DFT results

Crystal; Symmetry; Case; Functional; Volume [Å³/atom]; measured
tetragonal BaYF₅; P4/mmm, #123; biaxially strained by -1.5% in the (001) plane; GGA-PBEsol; 13.6; -
α-PbO2; Pbcn; -0.5% uniaxial strain along [100]; HSE12+SOC; 13.3; unstrained PbO2 (Pbcn): volume = 13.49 Å³/atom (diffraction)
Zr2TaNbGe2; Immm; -; SCAN+rVV10; 18.3; -
tetragonal Ti₂TaBi; P4/mmm, #123; -; MS-B86bl; 18.8; -
tetragonal Zr₃RuPt₂; P4/mmm, #123; -; r²SCAN; 18.2; -
trigonal V₄Te₇Se; P3m1, #156; -; HSE06+D3(BJ); 23.0; -
tetragonal BiSbOS₂; P4/nmm, #129; biaxially strained by +3% in the (001) plane; rVV10; 22.6; -
VW; Amm2; -; GGA-PBEsol; 14.3; -
Si5C; Cm; -; GFN1-xTB (tight binding); 18.3; -
tetragonal CdIn₂Se₄; I4̄2m, #121; -; PET-OMAD-S+D3(BJ) (machine-learned potential); 26.5; -
orthorhombic Cs₄Cu₃Ag; Pmm2, #25; biaxially strained by +1% in the (001) plane; PET-OMat-S (machine-learned potential); 41.2; -
tetragonal Zr₄RhGe; I422, #97; -; r²SCAN; 19.8; -
orthorhombic MgS₂; Pnnm, #58; -; DFT-LDA; 18.6; -
orthorhombic CrB₄; Immm, #71; +1.6% uniaxial strain parallel to [100]; MACE-MPA-0 (machine-learned potential); 7.6; unstrained CrB4 (Immm): volume = 7.48 Å³/atom (293 K, diffraction)
monoclinic Rb₂CuAgZn₂Se₄; C2/m, #12; -1.6% uniaxial strain parallel to [100]; r²SCAN; 26.7; -
Sc4BiSb3Se4; I4mm; -; r2SCAN+SOC; 24.7; -
LaFe2Ge2; I4/mmm; +1.6% uniaxial strain along [100]; HSE; 17.1; -
Li4Ta3NbO12; Im-3m; -; SevenNet-0 (machine-learned potential); 12.5; -
rhombohedral KNa₂InCl₆; R3̄, #148; -; GGA-PBEsol; 27.8; -
MgCdGe2P3As; P1; -; WC; 22.7; -
tetragonal SnSi₂; I4₁/amd, #141; -; GFN1-xTB (tight binding); 25.0; -
MgCdHgSe3; P-4m2; -; r²SCAN; 28.2; -
hexagonal Zn₃GaAl; P6₃mc, #186; -; r²SCAN; 15.3; -
orthorhombic SiO₂; Ibam, #72; -1.2% uniaxial strain parallel to [100]; non-SCC DFTB (tight binding); 12.8; unstrained SiO2 (P3221): volume = 12.55 Å³/atom (diffraction)